At the r²SCAN level, In3AlSb4 (indium aluminum antimonide) (Cm) (ordered Cm structure with 42% unlike-atom pairs) shows a ΔEf of -0.24 eV per atom.
According to PBE+D3(BJ), 1T-HfS2 (uniaxial [1-100] strain of -2%) has an electron effective mass m* of 0.49 m0.
According to PBEsol, InGaAlSb3 (indium gallium aluminum antimonide) (Cm) has a lattice parameter a of 14.67 Å, a b lattice parameter of 4.424 Å, a lattice constant c of 6.262 Å, a theoretical density of 5.211 g/cm3, a mean nearest-neighbor separation of 2.677 Å and a lattice parameter β (conventional cell) of 115.2 degrees.
According to HSE06, Na2LiNi3O6 (P-1) (-4.5% biaxial strain in the (010) plane) has a net magnetization of 0.25 μ_B/atom.
According to PET-MAD-S 1.6 (machine-learned potential), intermetallic TaNbRu2 (P4/mmm) (remark: doubtful: it relaxed to a cell whose proportions differ from the given one's by over 8%) has a cell volume per atom of 15.8 Å³/atom.
According to SevenNet-l3i5 (machine-learned potential), Ge3As4 (P31c) has a compression modulus of 33 GPa.
According to r²SCAN, ScGaO3 (scandium gallium oxide) (R32) has a cell volume per atom of 10.7 Å³/atom.
According to TPSS, tetragonal LiYO2 (remark: doubtful) has an orientationally averaged effective hole mass (harmonic average) of 0.929 m0.
According to PBEsol, MgZn5O6 (P3m1) (+1% uniaxial strain along [1-100]) (remark: doubtful) has a uniaxial stress σ (positive in tension) of 1.157 GPa.
According to PBEsol, Pb3SiGe4 (P3m1) has a theoretical density of 6.799 g/cm3, a mean nearest-neighbor separation of 2.569 Å, a lattice parameter a of 4.318 Å, a lattice constant c of 14.22 Å and a mean Pb-site bond distance (CN = 4) of 2.727 Å.
According to RPBE, CuSbSe2 (R3m) has a density of states within about 0.2 eV of the Fermi energy of 0.382 states/eV per atom and a mean Fermi velocity ⟨vF⟩ of 3.266 10⁵ m/s.
At the PBE level, intermetallic AlLi (P-6m2) shows a softest optical mode frequency at q = 0 (negative if unstable) of 205.0 1/cm.
According to PET-OMAD-S (machine-learned potential), β-Zn2V2O7 (C2/m) (under 3 GPa) has a cell volume per atom of 11.7 Å³/atom. In experiments on Zn2V2O7 (C2/m) at ambient pressure, the volume is 12.71 Å³/atom (diffraction).
According to PBE, La5Sb3 (lanthanum antimonide) (P63/mcm) has a cell volume per atom of 33.1 Å³/atom.
According to r²SCAN, MnPS3 (C2/m) (remark: doubtful: it includes the strain energy of another functional's geometry) has a ΔEf of -0.69 eV per atom.
According to PBE+D4, Zn2Cl3Br (P3m1) has a ΔEf of -1.16 eV per atom.
According to LDA, intermetallic ZrIr4Ag (F-43m) has a theoretical density of 16.84 g/cm3, a mean nearest-neighbor separation of 2.709 Å, a lattice parameter a of 7.255 Å and a mean Ag-site bond distance (CN = 16) of 3.041 Å.
At the PBE level, VSnSe4 (vanadium tin selenide) (P3m1) shows a density of states within about 0.2 eV of the Fermi energy of 0.437 states/eV per atom, a spin polarization around the Fermi energy of 69.07 % and a maximum site-projected spin moment of 1.678 μB.
At the PBEsol level, GaVC2 (P63mc) (remark: doubtful) shows a ΔEf of 0.43 eV per atom.
At the PET-OMat-S (machine-learned potential) level, SnWO5 (Pmn21) (remark: doubtful) shows a cell volume per atom of 14.6 Å³/atom.
At the r²SCAN level, LaCuOTe (P4/nmm) shows a lattice parameter a of 4.176 Å, a lattice constant c of 9.377 Å, a theoretical density of 7.029 g/cm3 and a mean nearest-neighbor separation of 2.524 Å. Measurements on it find a = 4.178 Å (single crystal, 153 K, single-crystal X-ray diffraction).
At the GFN1-xTB (tight binding) level, SnGe3 (tin germanide) (P3m1) shows a cell volume per atom of 26.1 Å³/atom.
According to GFN1-xTB (tight binding), SnSi5N8 (Pm) has a cell volume per atom of 11.6 Å³/atom.
At the PBE level, berlinite AlPO4 (P3121) ((0001) plane strained biaxially by +2%) shows a strain component in the direction normal to (0001) of -0.578 %.